Simulation summary

Q: What does r2SCAN give for Cu2In2S3O (Cm)?
A: The volume is 20.1 Å³/atom.

Q: What does r2SCAN give for NaBaYWO6 (F-43m)?
A: The volume is 14.3 Å³/atom.

Task: estimate the AFQMC result for fluorite CdF2.
Answer: volume 12.9 Å³/atom
Measurements on it find a volume of 13.03 Å³/atom (diffraction).

Q: What does BEEF-vdW give for InSbSeTe2 (C2/m, no. 12)?
A: The volume is 32.7 Å³/atom.

Q: What does PBEsol give for Ta3W4Nb (Pmm2, no. 25)?
A: The volume is 16.9 Å³/atom.

Task: estimate the r2SCAN result for In3Ga (Pm-3m, no. 221).
Answer: volume 24.3 Å³/atom

Q: What does PBEsol give for β-WSi2 ([1-100] axis strained uniaxially by +0.5%)?
A: The volume is 13.3 Å³/atom.
Experiment gives unstrained WSi2 (I4/mmm) a volume of 13.48 Å³/atom (diffraction).

Task: estimate the r²SCAN+rVV10 result for MoVTe4 (P-6m2, no. 187) ([1-100] axis strained uniaxially by -3%).
Answer: volume 25.5 Å³/atom

Task: estimate the r2SCAN result for CaTi2O4-type MgAl2O4 ([100] axis strained uniaxially by +2.25%).
Answer: volume 8.7 Å³/atom
Measurements on unstrained MgAl2O4 (Fd-3m) find a volume of 9.87 Å³/atom (diffraction).

Q: What does rSCAN give for ScAlSn (Cmcm)?
A: The volume is 21.2 Å³/atom.

Task: estimate the optB88-vdW result for Si2GeSn (Fmm2, no. 42) ([001] axis strained uniaxially by +1%).
Answer: volume 26.4 Å³/atom

Q: What does PET-OMat-S (machine-learned potential) give for MgMn2Se2Te (Imm2, no. 44) (remark: not the ground state)?
A: The volume is 28.3 Å³/atom.

Q: What does PBEsol give for CaCuZn (Imma, no. 74)?
A: The volume is 17.8 Å³/atom.

Task: estimate the r2SCAN result for Nb5Ni (P4/mmm, no. 123).
Answer: volume 16.8 Å³/atom
In experiments on Nb5Ni (Fd-3m), the volume is 16.44 Å³/atom (diffraction).

Task: estimate the r²SCAN+D4 result for zinc-blende AlAs (F-43m, no. 216) ((111) plane strained biaxially by -1%).
Answer: volume 22.3 Å³/atom
Experimentally, unstrained AlAs (F-43m) has a volume of 22.67 Å³/atom (diffraction).

Task: estimate the rev-vdW-DF2 result for TaO2 (P-3m1, no. 164).
Answer: volume 12.6 Å³/atom
In the lab, TaO2 (I41/a) shows a volume of 11.31 Å³/atom (diffraction).

Q: What does BEEF-vdW give for WSi2C3 (Imm2, no. 44)?
A: The volume is 11.4 Å³/atom.

Task: estimate the MACE-MPA-0 (machine-learned potential) result for SrAgPO4 (Cmcm).
Answer: volume 14.7 Å³/atom

Task: estimate the PET-MAD-S 1.6 (machine-learned potential) result for CaYSeS (R3m, no. 160).
Answer: volume 23.4 Å³/atom

Task: estimate the vdW-DF-C09 result for Cs3ZnF6 (P-1).
Answer: volume 19.8 Å³/atom

Task: estimate the LDA result for CsH2P (Cm).
Answer: volume 19.7 Å³/atom

Task: estimate the r2SCAN result for La2ZnCd3 (P-6m2, no. 187).
Answer: volume 25.8 Å³/atom

Q: What does GFN1-xTB (tight binding) give for BC8 Si ([111] axis strained uniaxially by +2.4%)?
A: The volume is 20.4 Å³/atom.
Experiment gives unstrained Si (Ia-3) a volume of 18.26 Å³/atom (diffraction).

Task: estimate the r²SCAN+D3(BJ) result for CaBiAsO6 (P312, no. 149).
Answer: volume 12.9 Å³/atom